Simulation summary

ordered ZnS0.5Se0.5 [P-4m2], point defect Al_Zn (next to 4 S), 1 of 16 replaced by vdW-DF2 (remark: doubtful: it includes the strain energy of another functional's geometry) → substitution energy 0.2 eV
(001)-oriented rutile titanium(IV) oxide surface, 14.6 Å thick film by PBE → valence band maximum below the vacuum level 6.0 eV; vs expt.: ionisation energy 7.36 eV (single crystal, (001) face, photoelectron spectroscopy)
InGa3TeSe3 [P3m1], under -0.75% of biaxial strain in the (0001) plane (on the ordered crystal's own axes) by r2SCAN+D4 → calculated largest gap near EF 0.916 eV, calculated occupied-unoccupied gap 0.916 eV
fluorite-type Al2Cu by PBEsol → cell parameter a 5.721 Å, mass density 4.169 g/cm^3, ⟨dNN⟩ 2.477 Å, shortest interatomic contact 2.477 Å; vs expt.: Al2Cu (θ, tetragonal, I4/mcm): density 4.34 g/cm³
Ni3AgAl4 [Cmmm] by PBEsol → electronic DOS in a window of about ±0.4 eV centered on the Fermi energy 0.326 states/eV per atom
(11-20)-oriented Si2CGe surface [P3m1], 5.1 Å thick film by PBEsol → E_surf 0.7 J m⁻²
(111)-oriented AuCu3-type YIn3 surface, 10.5 Å thick film by r2SCAN+rVV10 (remark: doubtful) → electronic DOS in a window of about ±0.2 eV centered on the Fermi energy 0.478 states/eV per atom
TaMn [Cmmm], (100) surface, 11.1 Å film by r²SCAN (remark: doubtful: it includes the strain energy of another functional's geometry) → E_surf 1.9 J m⁻²
In2Ga4Al6As3P9 [P1] by HSEsol → calculated band gap 2.0 eV
InGa5Te6 [Cm], 2D sheet, 1L nanosheet by PBE+D3(BJ) → valence band maximum below the vacuum level 5.3 eV
Ga6TeSe3S2 [Cm], sheet, 2 layers by PBE+D3(BJ) → cleavage energy Ecl 0.3 J m⁻²
(110)-oriented RuCuAl2 surface [P4/mmm], 6.4 Å thick film by BLYP (remark: doubtful: it includes the strain energy of another functional's geometry) → E_surf 1.1 J m⁻²
body-centered cubic elemental lithium by r²SCAN (remark: doubtful) → cell parameter a 3.451 Å; vs expt.: a = 3.5 Å (bcc, 298 K)
VMoB4 [Pmmm], point defect Vac_V⁰, 24-atom simulation cell, with respect to the elemental phases by LDA (remark: doubtful: it includes the strain energy of another functional's geometry) → E_f 2.0 eV
(100)-oriented PtPdSi2 surface [Pmn2_1], 3.6 Å thick film by PBE → ⟨dNN⟩ 2.436 Å, film thickness (nucleus to nucleus) 2.560 Å, shortest interatomic contact 2.436 Å
ordered Ga0.8Al0.2Sb [Cm] by r²SCAN → cell parameter a 7.522 Å, cell length b 21.73 Å, c-axis length 4.350 Å
ordered K2Se0.75S0.25 [Pm-3m] by r²SCAN → ΘD (elastic) 201.7 K
phenacite-type trigermanium tetranitride, point defect V_Ge⁰, cell size N_atoms = 28 by PBE0 (remark: doubtful) → calculated largest gap near EF 2.200 eV
TeCrO6 [Pm], 2D sheet, 1L nanosheet by PBE+D3(BJ) (remark: doubtful) → E_vac − E_CBM 6.8 eV
sodium zinc antimonide (NaZnSb) [P4/nmm], (100) surface, 6.6 Å thick film by RPBE → E_vac − E_CBM 3.1 eV
(110)-oriented Ru2Pt surface [C2/m], 10.4 Å thick film by r²SCAN → workfunction 4.6 eV
Cu3In2AlO6, film, in (100) orientation,, ~14 Å thick, indexed on the ordered crystal's axes by r²SCAN → calculated band gap 0.4 eV
Sc2AuGaTe5 [P3m1] by PBE → electronic DOS in a window of about ±0.4 eV centered on the Fermi energy 0.398 states/eV per atom
Hg2GeO4 [Fddd], 2D sheet, 2-layer by MACE-MPA-0+D3(BJ) (machine-learned potential) → cleavage energy Ecl 0.7 J m⁻²